DFT results

We ran MACE-MPA-0 (machine-learned potential) on YPdCu4 (space group R3m) and found that its volume is 15.6 Å3/atom. When NbNi2 (space group P6/mmm) is calculated with r2SCAN, the volume is 12.8 Å3/atom. We ran PBEsol on SiS2 (space group P42/mnm) and found that its volume is 17.1 Å3/atom. In the lab, SiS2 (I-42d) shows a volume of 21.34 Å³/atom (diffraction). When NaLi5Cl3Br3 (space group P1) is calculated with r²SCAN+rVV10, the volume is 23.5 Å3/atom. We ran r²SCAN+SOC on rhombohedral Ti3Ta2Ge (space group R-3m, no. 166) and found that its volume is 16.6 Å3/atom. When trigonal MoTi2C2Si (space group P3m1, no. 156) is calculated with PET-MAD-S 1.6 (machine-learned potential), the volume is 12.0 Å3/atom. We ran PBEsol on orthorhombic Ni2CoScB2 (space group Cccm, no. 66) and found that its volume is 10.1 Å3/atom. When tetragonal Ni2Ta3 (space group I4/mmm, no. 139) is calculated with PET-OMat-S (machine-learned potential), the volume is 15.3 Å3/atom. When tetragonal MgCd2S2Te (space group I-4m2, no. 119) is calculated with HSE06, the volume is 27.4 Å3/atom. We ran PBEsol on M-type LuTaO4 (space group C2/c) (-1% uniaxial strain along [001]) and found that its volume is 11.7 Å3/atom. In the lab, unstrained LuTaO4 (P2/c) shows a volume of 11.92 Å³/atom (diffraction). We ran PBEsol+D3(BJ)-ATM on tetragonal Al2Te5 (space group I4/m, no. 87) and found that its volume is 28.4 Å3/atom. We ran PET-OMat-S (machine-learned potential) on tetragonal CdLi2GeSe4 (space group I-42m, no. 121) and found that its volume is 22.8 Å3/atom. We ran r²SCAN+SOC on In2Y6Ga3Si (space group I4mm) and found that its volume is 23.7 Å3/atom. We ran r²SCAN-L on orthorhombic Cd2MgS2Se (space group Imm2, no. 44) and found that its volume is 25.6 Å3/atom. We ran r2SCAN on hexagonal Lu (space group P63/mmc, no. 194) (+3% biaxial strain in the (11-20) plane) and found that its volume is 30.3 Å3/atom. As measured, unstrained Lu (P63/mmc) has a volume of 29.69 Å³/atom (diffraction). When ZrIr2Pd (space group P4/mmm) is calculated with r²SCAN+rVV10, the volume is 15.4 Å3/atom.